hexagonal InN (P6₃/mmc) by PET-MAD-S 1.6 (machine-learned potential) -> cell volume per atom 12.9 Å^3/atom [measured: InN (P63mc): volume = 15.39 Å³/atom (diffraction)]
Hf2AuAl3 (R-3m), +1.2% biaxial strain in the (11-20) plane by LDA -> cell volume per atom 16.9 Å^3/atom
Ti3AlC2 (P63/mmc), -1% biaxial strain in the (0001) plane by PET-MAD-S 1.6 (machine-learned potential) -> cell volume per atom 12.6 Å^3/atom
rhombohedral ordered CdS₀.₅Se₀.₅ (R3m), under biaxial strain of +3% in the (0001) plane by Stillinger-Weber (force field) -> cell volume per atom 27.4 Å^3/atom
tetragonal ordered Mg₀.₅Cd₀.₂₅Zn₀.₂₅O (P4mm) by PW91 -> cell volume per atom 11.0 Å^3/atom
löllingite-type RuAs₂ by r²SCAN -> cell volume per atom 16.9 Å^3/atom [measured: volume = 16.61 Å³/atom (diffraction)]
TiTaRu2 (P4/mmm) by PBE -> cell volume per atom 15.3 Å^3/atom
trigonal ordered Mg₀.₂₅Cd₀.₂₅Zn₀.₅O (P3m1) by PBE -> cell volume per atom 13.4 Å^3/atom
trigonal ordered In₀.₅Ga₀.₅S (P-3m1) by PBEsol+D3 -> cell volume per atom 23.0 Å^3/atom
tetragonal WGeSi (I4mm) by PBE -> cell volume per atom 14.5 Å^3/atom
D022 TiAl3 (I4/mmm) by PET-MAD-S 1.6 (machine-learned potential) -> cell volume per atom 15.6 Å^3/atom
monoclinic Sc₄InAlN₆ (C2/m), -1% axial strain in the [001] direction by r²SCAN -> cell volume per atom 11.0 Å^3/atom
cubic SrSnO₃ by PBE -> cell volume per atom 13.9 Å^3/atom [measured: SrSnO3 (Pnma): volume = 13.13 Å³/atom (diffraction)]
rhombohedral GeTe, under biaxial strain of -0.8% in the (11-20) plane by PBEsol -> cell volume per atom 25.9 Å^3/atom [measured: unstrained GeTe (Fm-3m): volume = 27.27 Å³/atom (diffraction)]
wurtzite CdS (P63mc), +0.75% biaxial strain in the (0001) plane by PET-OMat-S (machine-learned potential) -> cell volume per atom 26.4 Å^3/atom [measured: unstrained CdS (P63mc): volume = 25.12 Å³/atom (diffraction)]
tetragonal Ag₆InSn (P4/mmm) by LAK -> cell volume per atom 20.7 Å^3/atom
monoclinic Sn₃PtS₆Se₂ (Cm), P = 2 GPa by PBE+D3(BJ) -> cell volume per atom 20.9 Å^3/atom
tetragonal Li₂SrGeS₄ (I-42m), under biaxial strain of +1.6% in the (001) plane by LDA -> cell volume per atom 20.0 Å^3/atom [measured: unstrained Li2SrGeS4 (I-42m): volume = 20.73 Å³/atom (293 K, diffraction)]
hexagonal WN (P6₃mc), under biaxial strain of +2% in the (0001) plane by PBEsol -> cell volume per atom 11.9 Å^3/atom [measured: unstrained WN (P-6m2): volume = 10.23 Å³/atom (diffraction)]
HfNbTi2O8 (Pmmm), at 16 GPa by rev-vdW-DF2 -> cell volume per atom 10.7 Å^3/atom
MnP-type NiGe by PBEsol -> cell volume per atom 13.1 Å^3/atom [measured: volume = 13.40 Å³/atom (diffraction)]
rhombohedral AlInO₃ (R3c), -1.5% axial strain in the [11-20] direction by LDA -> cell volume per atom 9.8 Å^3/atom
LuF3 (P-3m1), -1.2% biaxial strain in the (0001) plane by PET-MAD-S 1.6 (machine-learned potential) -> cell volume per atom 13.4 Å^3/atom
tetragonal ordered W₀.₂₅Mo₀.₇₅ (P4/mmm) by PET-OMat-S (machine-learned potential) -> cell volume per atom 15.9 Å^3/atom
argutite (GeO₂) by LDA -> cell volume per atom 9.1 Å^3/atom [measured: volume = 9.20 Å³/atom (diffraction)]
orthorhombic WTaIrPt (Pmm2), P = 12 GPa by PBE -> cell volume per atom 15.2 Å^3/atom
orthorhombic BiNbTe₄ (Imma), under biaxial strain of -0.5% in the (010) plane by optB88-vdW -> cell volume per atom 35.1 Å^3/atom
trigonal Ga₂AlN₃ (P-3m1), P = 8 GPa by WC -> cell volume per atom 8.8 Å^3/atom
PtIn2 (Fm-3m) by PBE -> cell volume per atom 22.5 Å^3/atom [measured: volume = 21.48 Å³/atom (diffraction)]
orthorhombic DyNiGe₃ (Cmmm) by PBE -> cell volume per atom 18.2 Å^3/atom
anti-CdCl2-type Cs2O (R-3m), -1.2% biaxial strain in the (0001) plane by PBEsol -> cell volume per atom 33.5 Å^3/atom [measured: unstrained Cs2O (R-3m): volume = 33.10 Å³/atom (diffraction)]
hexagonal ordered Ta₀.₅Nb₀.₅C (P-6m2), under biaxial strain of -2.4% in the (0001) plane by PBE -> cell volume per atom 11.2 Å^3/atom